Simulation summary

Within r²SCAN, La2Be3Si (P6/mmm) is found to have a net magnetization of 0.3 μ_B/atom.
When LaNi (Cmcm) is measured, the formation enthalpy is -49.6 kJ/mol, or -0.257 eV/atom (298 K, high temperature calorimetry). Within PBE, LaNi (Cmcm) is found to have a formation energy of -0.3 eV/atom.
GaAs–AlAs alloy (25% AlAs) doped with Be to 10^18.35 cm⁻³, grown at 400 °C, anion share 0.5 and a hydrogen partial pressure of 10^−1 bar, with a post-growth anneal at 400 °C was studied in VASP (PBEsol with hybrid band edges), where its log10 hole carrier concentration (cm-3) equals 18.22, its acceptor level measured from the valence-band edge equals 0.0324 eV, its log₁₀ of the concentration of compensating charges in cm⁻³ equals 16.02 and its supersaturation Δμ equals 0.0137 eV.
Within r2SCAN+rVV10, KPaO3 (Pm-3m) is found to have a calculated E_gap of 3.4 eV.
Within PBEsol, 6 um of 2H-BN at a doping level of 1E16/cm3 is found to have an excess energy over the binary phases of 16.4 meV atom⁻¹.
Within r2SCAN+rVV10, the (110) B2 VRu surface (Pm-3m) is found to have an E_vac − E_F of 4.9 eV.
Within r²SCAN, Pt5Ga (P63/mcm) is found to have a volumetric mass density of 19.10 g/cm^3, a formation energy ΔE_cp relative to the most competing phases of 84 meV atom⁻¹, a cohesion energy of 5.44 eV/atom and a total DOS at the Fermi energy of 1.00 per eV per atom.
Within PBE, the +2%-strained HS–Si(O)–Si–F dimer configuration is found to have a strain and crowding energy E_strain+crowding of 0.89 eV per dimer and an ionization potential of 5.23 eV.
Within r²SCAN, Fe5Sb4 (Imm2) is found to have a volumetric mass density of 8.13 g/cm^3, a formation energy ΔE_cp relative to the most competing phases of 113 meV atom⁻¹, a cohesion energy of 3.61 eV/atom and a total DOS at the Fermi energy of 0.34 per eV per atom.
the (001) surface of Ga-containing Si at +0.5% strain and a relative Al chemical potential of −0.2 eV was studied in our DFT code (r2SCAN), where its surface free energy equals 1.31 J/m2, its threshold chemical potential for clearing equals -0.465 eV, its distance to the nearest phase boundary equals 0.27 eV and its segregation energy ΔE_seg equals -1.13 eV.
thallium tin trichloride (TlSnCl3) (Pnma) was studied in r2SCAN+rVV10, where its formation energy equals -1.2 eV/atom.
Within r²SCAN, the (101) TiRhAs surface (Pnma) is found to have an E_vac − E_F of 3.9 eV.
lithium gallium oxide (LiGaO2) (Pmc21) was studied in r2SCAN+rVV10, where its hole effective mass in the heaviest direction equals 7.39 m_e, its energy separation between the highest and second-highest valence bands at the VBM k-point equals 0.02 eV, its minimum interband spacing to the next-higher band over near-edge electron states equals 3.03 eV, its minimum VB1–VB2 splitting over states near the VBM equals 0.01 eV, its energy separation between the CBM and the opposite-spin conduction band edge equals 0.00 eV and its magnitude of the exchange splitting of the valence band edge equals 0.00 eV.
Within PBEsol, a layer of wurtzite-phase BP 20 micrometres thick containing 2 × 10¹⁵ dopants per cubic centimetre is found to have an excess energy over the binary phases of 7.2 meV atom⁻¹.
Within r²SCAN, the (211) B2 ScRh surface (Pm-3m) is found to have an E_vac − E_F of 3.4 eV.
Within the learned potential PET-MAD (on structures that it relaxed and DFT didn't), BaSi4O9 (P-6c2) (ion: Cu, by: interstitial) is found to have a Cu interstitial migration barrier (MLIP) of 1.38 eV and a 3D migration barrier of interstitial Cu (machine-learning potential) of 1.45 eV.
Within HSE06, ZnSnAs2P12 (Pnma) is found to have a calculated E_gap of 1.6 eV.
YRhSi3 (I4mm) was studied in r²SCAN, where its formation energy equals -0.8 eV/atom.
Within r²SCAN, the (001) BaIr2P2 surface (I4/mmm) is found to have a surface energy of 0.7 J/m2.
Within r²SCAN, La3SbS3 (Cc) is found to have a volumetric mass density of 5.69 g/cm^3 and a cohesion energy of 5.49 eV/atom.
TlCdZrF7 (Cmcm) was studied in r²SCAN, where its formation energy equals -3.2 eV/atom.
LiBiO3 (C2/m) was studied in r2SCAN+rVV10, where its formation energy equals -1.4 eV/atom.
The (100) surface of LaPdGeSi2 (I4mm) was studied in r²SCAN, where its r2SCAN activation energy for H2 dissociation from the gas phase equals 0.60 eV, its ΔE‡_diss(H2*, r²SCAN) equals 0.74 eV, its E_TS for H2 dissociation in r2SCAN equals 0.60 eV, its r2SCAN E_ads(H2, molecular) equals -0.14 eV and its dissociative chemisorption energy of H2 with fragments on neighbouring sites at the r²SCAN level equals -0.03 eV.
Within r²SCAN, La2ScInO6 (R3) is found to have a G of 67 GPa and an E-modulus of 172 GPa.
Within PBE, the (100) surface of ReIr (Pmma) is found to have an E_vac − E_F of 5.4 eV.
Within our DFT code (PBEsol), MoS2: monolayer MoS2 with 1 Mo and 2 S removed, structure ba11cd is found to have an energy difference ΔE with respect to the starting configuration of 0.82 eV.
Within G₀W₀@r2SCAN, before the exciton, PbInF7 (P21) is found to have a calculated QP gap E_g (G₀W₀, no e–h interaction) of 5.60 eV.
the (010) TlBi4O4Cl7 surface (C2221) was studied in r²SCAN, where its ionisation potential from a semi-local functional equals 7.80 eV and its electron affinity (semilocal DFT) equals 5.76 eV.
Within r2SCAN+rVV10, NbOBr2F (Cmcm) is found to have a volume per atom of 24 Å3/atom.
Within r²SCAN, the (101) surface of W5Si3 (I4/mcm) is found to have a surface energy of 2.3 J/m2.
Experiment gives BaAg2SnS4 (I222) a volume of 24.78 Å³/atom (diffraction). Within r2SCAN+rVV10, BaAg2SnS4 (I222) is found to have a volume per atom of 25 Å3/atom.
Experiment gives CuGaS2 (I-42d) a band gap of 2.43 eV (chalcopyrite, direct) and a density of 4.35 g/cm³ (gallite, calculated from X-ray cell). Within HSE06+D3, chalcopyrite copper gallium disulfide is found to have a calculated minimum direct energy gap of 2.34 eV, a volumetric mass density of 4.51 g/cm^3 and a formation energy ΔE_cp relative to the most competing phases of -100 meV atom⁻¹.